trigonal selenium, at 0.5 GPa / PET-OMat-S+D3(BJ) (machine-learned potential) / volume 24.8 A^3/atom; vs experiment: Se (P3121) at ambient pressure: volume = 26.10 Å³/atom (diffraction)
AgCuIn intermetallic [Imm2], at 3 GPa / SevenNet-l3i5 (machine-learned potential) / volume 16.9 A^3/atom